* K2NbRuO6 (Fm-3m): MACE-MPA-0 (machine-learned potential) volume 13 Å^3/atom
* CrFe3PtNi (Pm): DFT (PBEsol) (remark: doubtful) volume 12 Å^3/atom
* W2Ta3Ni (P4/mmm): DFT (LDA) volume 15 Å^3/atom
* CoAu2AgIn2 (R3m): PET-OMat-S (machine-learned potential) volume 22 Å^3/atom
* Ga6N2P3As (P3m1): MACE-MPA-0 (machine-learned potential) volume 18 Å^3/atom
* PuAu5 (P6/mmm): DFT (r2SCAN) volume 21 Å^3/atom
* BaPbTi2O6 (Amm2), at 5 GPa: DFT (PBEsol) volume 12 Å^3/atom
* CoAuAl (F-43m): DFT (PBEsol) (remark: not the ground state) volume 17 Å^3/atom
* LaCu2BiO2Se2 (Cmm2): SevenNet-0 (machine-learned potential) volume 18 Å^3/atom
* C5H4N2O2 (P21/m): r2SCAN+D3(BJ)-ATM volume 10 Å^3/atom; vs lab value: volume 10.17 Å³/atom (293 K, diffraction)
* HfZrSi4C6 (Cm): DFT (PBEsol) volume 12 Å^3/atom
* Hg4ZnSeTe4 (R3m), +0.5% [0001] uniaxial strain: DFT (PBEsol) volume 32 Å^3/atom
* AlInB8P6Sb4 (Pm), +1% uniaxial strain along [010]: DFT (PBEsol) volume 16 Å^3/atom
* LuF3 (P63/mmc): PET-MAD-S 1.6 (machine-learned potential) volume 11 Å^3/atom
* Cs2InBiI6 (Fm-3m), (111) in-plane biaxial strain of +3%: DFT (r2SCAN) volume 51 Å^3/atom
* Ti2CuAl (Pmmm): PET-MAD-S 1.6 (machine-learned potential) volume 15 Å^3/atom
* Zr2SiC (P63/mmc): hybrid DFT (HSE06) volume 16 Å^3/atom
* Nb6FeRu (Pm-3): WC volume 16 Å^3/atom
* Ta3SBr7 (Cm), -3% [010] uniaxial strain: r2SCAN+D3(BJ) volume 25 Å^3/atom
* Na2Zn2AsP (P-4m2): DFT (PBEsol) volume 19 Å^3/atom
* Hf2PtS6 (P-3m1): PET-OMat-S+D3(BJ) (machine-learned potential) volume 20 Å^3/atom
* Ti2W7 (P-3m1), +2.4% [1-100] uniaxial strain: EAM (force field) volume 16 Å^3/atom
* Fe2Pt5Ni3 (C2/m), +1% [010] uniaxial strain: DFT (PBEsol) volume 13 Å^3/atom
* Zn4O3S (I-42m), +1.6% uniaxial strain along [110]: PET-OMat-S (machine-learned potential) volume 14 Å^3/atom
* TbHO2 (P21/m): MACE-MPA-0 (machine-learned potential) volume 12 Å^3/atom
* LiFeBr2I2 (C2): DFT (r2SCAN) volume 36 Å^3/atom
* Ga4Al4P5As3 (Pmm2), under 4 GPa: DFT (PBEsol) volume 20 Å^3/atom
* Ni5Si (C2/m): DFT (PBEsol) volume 10 Å^3/atom
* Cu2Se3 (Cmcm): rev-vdW-DF2 volume 21 Å^3/atom
* Fr3CuAg2Bi2 (P-1), ordered P-1 structure with 33% unlike-atom pairs: PET-MAD-S 1.6 (machine-learned potential) volume 39 Å^3/atom
* PtTi4Al5 (P4/m), +2.4% [001] uniaxial strain: EAM (force field) (remark: doubtful: it relaxed to a cell whose proportions differ from the given one's by over 8%) volume 17 Å^3/atom
* rhombohedral CdSnO3, -2% [11-20] uniaxial strain: DFT (PBEsol) volume 13 Å^3/atom